Calculated properties

1. tetragonal samarium nickel boride SmNi4B4 in P42/n: DFT-PBE atomic volume 10.7 Å^3/atom
2. orthorhombic AlB3N4 in Pmm2: GFN1-xTB (tight binding) (remark: doubtful: it relaxed to a cell whose proportions differ from the given one's by over 8%) atomic volume 11.5 Å^3/atom
3. tetragonal intermetallic Ti2AgCu in P4mm: PET-OMat-S (machine-learned potential) atomic volume 15.8 Å^3/atom
4. β-Pb3P2O8 in R-3m, +1% biaxial strain in the (11-20) plane: rev-vdW-DF2 atomic volume 13.7 Å^3/atom; vs measured: unstrained Pb3P2O8 (C2/c): volume 13.90 Å³/atom (298 K, diffraction)
5. tetragonal GeSb2Te4 in I-4m2, at a pressure of 2 GPa: DFT-PBEsol atomic volume 29.5 Å^3/atom
6. stannite SnZnCu2Se4, (100) biaxial strain, ε = +0.75%: DFT-PBEsol atomic volume 22.8 Å^3/atom; vs measured: unstrained SnZnCu2Se4 (I-42m): volume 22.93 Å³/atom (diffraction)
7. Mg2CuGe in F-43m: DFT-PBE atomic volume 17.6 Å^3/atom
8. BaPbZr2O6 in Amm2, -2% biaxial strain in the (100) plane: DFT-PBEsol atomic volume 14.1 Å^3/atom
9. tetragonal intermetallic Ti2Ag in I4/mmm: EAM (force field) atomic volume 17.9 Å^3/atom
10. Al3Ni2 in R-3m, +2% uniaxial strain along [0001]: PET-OMat-S (machine-learned potential) atomic volume 13.7 Å^3/atom
11. orthorhombic BAs in Fmm2: DFT (LDA) atomic volume 18.1 Å^3/atom; vs measured: BAs (F-43m): volume 13.63 Å³/atom (diffraction)
12. HfSiO4 in F-43m: PW91 atomic volume 23.7 Å^3/atom; vs measured: HfSiO4 (I41/amd): volume 10.73 Å³/atom (diffraction)